Calculations on ZrAgIn in F-43m with PBEsol yield a V/N of 22.0 Å³ per atom.
Calculations on La2InSi in Fm-3m with r2SCAN yield a V/N of 28.3 Å³ per atom.
Calculations on In4Al2PSb5 in P3m1 ((0001) in-plane biaxial strain of +1.5%) with PET-OMat-S (machine-learned potential) yield a V/N of 33.4 Å³ per atom.
Calculations on Mo2B3 in Imm2 with MS0 yield a V/N of 9.6 Å³ per atom.
Calculations on MgCd2ZnO4 in Pm with HSE06 yield a V/N of 13.9 Å³ per atom.
Calculations on ZrSn3S8 in R-3m with PET-MAD-S 1.6 (machine-learned potential) yield a V/N of 23.8 Å³ per atom.
Calculations on TiWPtCu in Pmmm with MACE-MPA-0 (machine-learned potential) (remark: doubtful: it relaxed to a cell whose proportions differ from the given one's by over 8%) yield a V/N of 14.6 Å³ per atom.
With WC, we obtain for BaCaW2O8 in I-4 a V/N of 14.7 Å³ per atom.
With r2SCAN-L, we obtain for InPd in P63/mmc a V/N of 20.8 Å³ per atom.
With PET-OMat-S (machine-learned potential), we obtain for CaYIr2 in P4/mmm a V/N of 20.1 Å³ per atom.
Calculations on MgCdGe2As4 in I-4 (under an applied pressure of 3 GPa) with r2SCAN yield a V/N of 23.8 Å³ per atom.
With PBEsol, we obtain for Bi2GeO5 in Cmc21 a V/N of 14.4 Å³ per atom. In experiments on Bi2GeO5 (Cmc21), the volume is 14.46 Å³/atom (diffraction).
With PBE0-1/3, we obtain for In4GaP2Sb3 in R3m ((0001) in-plane biaxial strain of +1.6%) a V/N of 30.2 Å³ per atom.
Calculations on YZr2N3 in P-3m1 with r2SCAN yield a V/N of 12.8 Å³ per atom.
With PBEsol, we obtain for HfNbCN in Pmma a V/N of 11.3 Å³ per atom.
Calculations on pyrite-type zinc diselenide with PET-OMat-S (machine-learned potential) yield a V/N of 21.6 Å³ per atom.
Calculations on Cd2SeS in C2/m with HSE06 yield a V/N of 21.7 Å³ per atom.
Calculations on Rb2NbSeBr5 in I4mm with PET-MAD-S 1.6 (machine-learned potential) yield a V/N of 32.6 Å³ per atom.
With PBEsol, we obtain for MgHg2Zn3Se6 in P3m1 a V/N of 25.1 Å³ per atom.
Calculations on cesium hexafluoroaurate in R-3 ((10-10) in-plane biaxial strain of -2%) with PBEsol yield a V/N of 17.8 Å³ per atom.
Calculations on Hf3Se2 in I4/mmm with BEEF-vdW yield a V/N of 22.1 Å³ per atom.
With r2SCAN, we obtain for Zn2SSe in P-4m2 (+0.8% biaxial strain in the (001) plane) a V/N of 21.2 Å³ per atom.
With TPSS, we obtain for ZrRh2Li in P4/mmm a V/N of 15.0 Å³ per atom.
Calculations on MgSc2Pd3 in P4/mmm (under an applied pressure of 5 GPa) with r2SCAN+SOC yield a V/N of 16.5 Å³ per atom.
Calculations on Na4RaP2 in R-3m with HSE06 yield a V/N of 26.2 Å³ per atom.
With OFR2, we obtain for MgBeCd4Se2Te4 in C2 a V/N of 29.5 Å³ per atom.
With PBEsol, we obtain for Mg3Ca in Fm-3m a V/N of 25.5 Å³ per atom.
Calculations on wurtsalt ZnZrN2 in P3m1 ((0001) in-plane biaxial strain of +1.5%) with r2SCAN yield a V/N of 12.6 Å³ per atom.
Calculations on CdMgSSe in P3m1 with PBEsol yield a V/N of 25.4 Å³ per atom.
With rVV10, we obtain for P8SeS3 in Cm a V/N of 21.2 Å³ per atom.
With PBEsol, we obtain for SrCuAgGeS3Se in P1 a V/N of 21.2 Å³ per atom.
Calculations on Mo2GaC in R3m with vdW-DF2 yield a V/N of 14.3 Å³ per atom.